Calculated properties

According to r²SCAN+U, Li3CoFe3O8 [P1] has a formation energy of -1.7 eV/atom.
At the DFT-PBE level, NaMn2F7 [C2/c] shows a formation energy of -2.5 eV/atom.
According to DFT-r2SCAN, BaThSe3 [Pnma] has a formation energy of -2.2 eV/atom.
According to DFT-r2SCAN, CsFe2O4 [P-62c] has a formation energy of -1.6 eV/atom.
According to DFT-PBE, CeCo3Si2 [P6/mmm] has a formation energy of -0.6 eV/atom.
At the DFT-PBE level, Li2ZnB2 [P-6m2] shows a formation energy of -0.1 eV/atom.
At the DFT-r2SCAN level, CeRu3Al2 [P-3m1] shows a formation energy of -0.6 eV/atom.
At the r²SCAN+rVV10 level, V2MoO8 [P1] (spin polarisation off) shows a formation energy of -2.3 eV/atom.
At the DFT-r2SCAN level, Li3Si [Fm-3m] shows a formation energy of -0.2 eV/atom.
At the DFT-r2SCAN level, GdMg8Cu [C2/m] shows a formation energy of 0.0 eV/atom.
According to DFT-r2SCAN, NaPF6 [R-3] has a formation energy of -2.9 eV/atom.
At the r²SCAN+U level, LuCrF6 [Imma] shows a formation energy of -3.7 eV/atom.
At the r²SCAN+U level, Sr2MnNbO6 [I4/m] shows a formation energy of -3.0 eV/atom.
According to r²SCAN+U, Hf2VF10 [Pmmm] has a formation energy of -3.8 eV/atom.
According to DFT-PBE, CoGa3 [Pnma] has a formation energy of -0.2 eV/atom. In the lab, CoGa3 (P42/mnm) shows a formation enthalpy of -117.6 kJ/mol (powder, 298 K, direct synthesis calorimetry).
At the DFT-PBE level, CsBaNbO4 [Cmcm] shows a formation energy of -2.6 eV/atom.
According to DFT-PBE, Sr2EuI4Cl2 [C2/c] has a formation energy of -2.0 eV/atom.
According to r²SCAN+rVV10, LiPbOBr [Pnma] has a formation energy of -1.5 eV/atom.
At the DFT-r2SCAN level, Hf9Re4Se [P63/mmc] shows a formation energy of -0.4 eV/atom.
According to DFT-r2SCAN, matlockite (PbClF) [P4/nmm] has a formation energy of -2.0 eV/atom. In experiments on it, the formation enthalpy is -534.7 kJ/mol, or -1.847 eV/atom (298 K).
At the DFT-PBE level, LaBS3 [Pna21] shows a formation energy of -1.3 eV/atom.
According to r²SCAN+rVV10, Rb2ThBr6 [I4/m] has a formation energy of -2.0 eV/atom.
At the r²SCAN+rVV10 level, Cs2LaReO6 [Fm-3m] shows a formation energy of -2.4 eV/atom.
According to DFT-PBE, Rb2KYF6 [Fm-3m] has a formation energy of -3.3 eV/atom.